Simulation summary

According to HSE12s+SOC, BaSrAu2 [No. 123] has a density of states within about 0.2 eV of the Fermi level of 0.555 states/eV per atom. At the r2SCAN+rVV10 level, FePtF6 [No. 148] (lattice parameters set to CuPtF6 values) shows a density of states within about 0.2 eV of the Fermi level of 0.301 states/eV per atom, a spin polarisation near the Fermi level of -100 % and a largest spin moment on one atom of 3.923 μB. According to vdW-DF3-opt2, SrIrCoB2 [No. 119] has a density of states within about 0.2 eV of the Fermi level of 0.228 states/eV per atom. According to HSE06, PdAuZn [No. 107] has a density of states within about 0.2 eV of the Fermi level of 0.240 states/eV per atom and a mean Fermi velocity of 10.52 10⁵ m/s. At the HSE12 level, TiIrCu4 [No. 216] shows a density of states within about 0.2 eV of the Fermi level of 0.616 states/eV per atom. According to r2SCAN-L, NbCuAl [No. 129] has a density of states within about 0.2 eV of the Fermi level of 0.558 states/eV per atom. According to optB86b-vdW, CaCuPtSi2 [No. 119] has a density of states within about 0.2 eV of the Fermi level of 0.450 states/eV per atom. According to WC, KNa2As [R3m] has a density of states within about 0.2 eV of the Fermi level of 0.169 states/eV per atom and a mean Fermi velocity of 1.404 10⁵ m/s. According to PBEsol+SOC, Ca2ScS3 [No. 164] (lattice parameters set to Ca2YS3 values) has a density of states within about 0.2 eV of the Fermi level of 0.316 states/eV per atom. According to r2SCAN, TiVSi [P4/nmm] has a density of states within about 0.2 eV of the Fermi level of 0.511 states/eV per atom. According to HISS+SOC, LaZr2Ni [P4/mmm] has a density of states within about 0.2 eV of the Fermi level of 0.799 states/eV per atom and a mean Fermi velocity of 3.451 10⁵ m/s. According to mBEEF, IrRh2Al4 [No. 65] has a density of states within about 0.2 eV of the Fermi level of 0.360 states/eV per atom. At the rVV10 level, HfMoS3Te [No. 156] shows a density of states within about 0.2 eV of the Fermi level of 0.234 states/eV per atom, a shear modulus (Hill average) of 23.26 GPa, a Young's modulus (Hill average) of 58.26 GPa, an elastic constant C11 of 118.3 GPa, an elastic constant C12 of 19.72 GPa and an elastic constant C13 of 14.95 GPa. According to MS1, BaIn2Ga2 [No. 139] (external pressure of 2 GPa) has a density of states within about 0.2 eV of the Fermi level of 0.225 states/eV per atom. At the r2SCAN level, AuRhCu2 [No. 123] shows a density of states within about 0.2 eV of the Fermi level of 0.732 states/eV per atom, a mean Fermi velocity of 3.535 10⁵ m/s, a Drude plasma energy (along c) of 5.341 eV, a resistivity times mean free path, ρλ (mean over directions) of 9.562 10⁻¹⁶ Ω m², a resistivity times mean free path, ρλ (in the basal plane) of 10.02 10⁻¹⁶ Ω m² and a resistivity times mean free path, ρλ (along c) of 8.768 10⁻¹⁶ Ω m². According to r2SCAN, PdCuBiO [P4/nmm] has a density of states within about 0.2 eV of the Fermi level of 0.506 states/eV per atom. Experiment gives unstrained NbCo2Al (Fm-3m) an ordered moment of 0.67 μB (for Co). At the WC level, L21 NbCo2Al ((001) in-plane biaxial strain of +1.6%, no out-of-plane cell relaxation) shows a density of states within about 0.2 eV of the Fermi level of 0.339 states/eV per atom, a mean Fermi velocity of 3.150 10⁵ m/s, a spin polarisation near the Fermi level of 63.76 % and a largest spin moment on one atom of 0.965 μB. At the HSE06 level, SrMgZnAl2 [No. 44] shows a density of states within about 0.2 eV of the Fermi level of 0.356 states/eV per atom. At the r2SCAN+SOC level, Ti3NbAl4 [No. 5] (remark: doubtful: the average over energy may be far from the value at the Fermi level itself, and can even change the other way) shows a density of states within about 0.2 eV of the Fermi level of 0.726 states/eV per atom. At the r2SCAN+rVV10 level, Ti3ReNi2 [No. 123] (uniaxial strain ε = +3% along [100]) shows a density of states within about 0.2 eV of the Fermi level of 1.025 states/eV per atom, an energy relative to the unstrained cell of 6.874 meV/atom and a uniaxial stress, positive in tension of 5.557 GPa. According to HSE06+D3(BJ), NbZnI4 [No. 12] has a density of states within about 0.2 eV of the Fermi level of 0.484 states/eV per atom. According to HSE06, CoNi3In4 [Im-3m] has a density of states within about 0.2 eV of the Fermi level of 0.212 states/eV per atom, a spin polarisation near the Fermi level of 10.51 % and a largest spin moment on one atom of 1.834 μB. At the HSE06 level, TiIr2Cu [P4/mmm] shows a density of states within about 0.2 eV of the Fermi level of 0.645 states/eV per atom and a mean Fermi velocity of 3.708 10⁵ m/s. At the LDA (VWN) level, Ni6InSb [No. 187] shows a density of states within about 0.2 eV of the Fermi level of 0.689 states/eV per atom.